We ran r2SCAN on GaNaGeSe3S [P1, No. 1] and found that its hole conductivity effective mass (directional harmonic mean) is 0.779 mₑ, its maximum phonon frequency at Γ (simulation cell) is 374.1 cm^-1 and its excess enthalpy over a mechanical mixture of I-4 NaGaGeS4 and I-4 NaGaGeSe4 is 0.157 meV per atom.
When ordered Ga0.75Al0.25P [P3m1, No. 156] is calculated with optB86b-vdW, the enthalpy of formation is -0.5 eV per atom.
We ran PET-OMat-S (machine-learned potential) on GaAgGeSe4 [I-4, No. 82] (+2.4% uniaxial strain along [100]) and found that its E_strain is 1.392 meV per atom and its uniaxial tensile stress (negative in compression) is 0.684 GPa.
When EuC2 [I4/mmm, No. 139] (+3% biaxial strain in the (001) plane) is calculated with HSE06 (remark: doubtful), the theoretical bandgap energy is 0.4 eV.
When AcCsO2 [P63/mmc, No. 194] is calculated with r2SCAN (remark: without LO-TO splitting), the highest-frequency Γ mode without LO–TO splitting is 401 cm^-1.
When Mn2AlGe [I4mm] is calculated with HSE12s, the DOS near EF (about ±0.2 eV) is 0.249 states/eV per atom and the mean Fermi velocity ⟨vF⟩ is 3.878 10⁵ m/s.
When MgAs4O8 [P-1] is calculated with HSE06 (remark: doubtful: it relaxed to a cell whose proportions differ from the given one's by over 8%), the volume per atom is 16 Å3/atom.
When YScPdAg [Amm2] is calculated with r2SCAN, the enthalpy of formation is -0.6 eV per atom.
When PtRuSc2 [P4/mmm, No. 123] (+3% biaxial strain in the (100) plane) is calculated with HSE06, the theoretical bandgap energy is 0.0 eV.
When GaAl3Ti2Lu [Fmm2, No. 42] is calculated with r²SCAN+SOC, the volume per atom is 18 Å3/atom.
When GaW2C [R3m, No. 160] is calculated with PET-OMAD-S (machine-learned potential), the lowest optical phonon frequency at Γ (imaginary shown as negative) is 89.91 cm^-1.
When V3N [P6322] is calculated with HSEsol (remark: without LO-TO splitting), the highest-frequency Γ mode without LO–TO splitting is 722 cm^-1.
When ZnMg2CdSeTe3 [Amm2, No. 38] is calculated with r2SCAN, the hole conductivity effective mass (directional harmonic mean) is 0.367 mₑ.
We ran r2SCAN on SrAg2GaIn [Imm2] and found that its volume per atom is 24 Å3/atom.
When AuZnKSe2 [Cmme, No. 67] is calculated with MS1, the volume per atom is 27 Å3/atom.
When Pd3Pt3Cu2 [Immm] is calculated with PBEsol, the volume per atom is 14 Å3/atom.
When ZnBaO2 [Cmcm, No. 63] (at 5 GPa) is calculated with PET-OMat-S (machine-learned potential), the directionally averaged lattice thermal conductivity κL at room temperature is 5.120 W/(m K) and the isotropic average of the lattice thermal conductivity tensor at room temperature in the absence of isotopic disorder is 5.159 W/(m K).
We ran HISS on ZnPt2Sc [I4/mmm, No. 139] and found that its bulk modulus K is 176 GPa.
When Mg3Pt6Co2Ni [C2/m] is calculated with PBEsol, the enthalpy of formation is -0.4 eV per atom.
When YSr2SbO6 [C2/m, No. 12] (on the lattice of Sr2ScSbO6) is calculated with GW (G0W0 from HSE06), the theoretical Eg (direct) is 7.532 eV.
We ran PBEsol on Pt3CaP [P4mm, No. 99] and found that its room-temperature resistivity is 24 micro-ohm cm.
We ran r2SCAN on PtPdCl6 [R-3, No. 148] and found that its volume per atom is 22 Å3/atom.
When PtScAs [F-43m, No. 216] (on the lattice of ScPtSb) is calculated with LAK, the theoretical bandgap energy is 0.0 eV.
When beta-NaFeO2-type MgSiN2 (+1.2% uniaxial strain along [100]) is calculated with MACE-MPA-0 (machine-learned potential), the volume per atom is 11 Å3/atom.
We ran BEEF-vdW on 2H-WS2 [P63/mmc, No. 194] (+1.12% shear strain between [11-20] and [0001]) and found that its lowest optical phonon frequency at Γ (imaginary shown as negative) is 15.47 cm^-1.
When Ni2As [Fm-3m] is calculated with HSE06, the theoretical bandgap energy is 0.0 eV.
When rutile GeO2 [P42/mnm] (+4.5% shear strain between [001] and [110]) is calculated with SOGGA11 (remark: without LO-TO splitting), the highest-frequency Γ mode without LO–TO splitting is 810 cm^-1. In the lab, unstrained GeO2 (rutile-type, P42/mnm) shows a highest zone-centre phonon of 873 cm⁻¹ (300 K, micro-Raman spectroscopy).
When CsBrF2 [P63/mmc, No. 194] is calculated with HSE06, the theoretical bandgap energy is 4.9 eV.
We ran LDA on SnSeS4 [P2/m, No. 10] and found that its volume per atom is 21 Å3/atom.
We ran PET-OMat-S (machine-learned potential) on W5Ru3 [Cmmm] (remark: without LO-TO splitting) and found that its highest-frequency Γ mode without LO–TO splitting is 224 cm^-1.
When Ga2CuAsTe2 [I-4m2, No. 119] is calculated with r2SCAN, the theoretical bandgap energy is 0.3 eV.
We ran SCAN+rVV10 on MgTe [P42/mnm] (at 1 GPa) and found that its volume per atom is 34 Å3/atom. As measured, MgTe (P63mc) at ambient pressure has a volume of 32.42 Å³/atom (diffraction).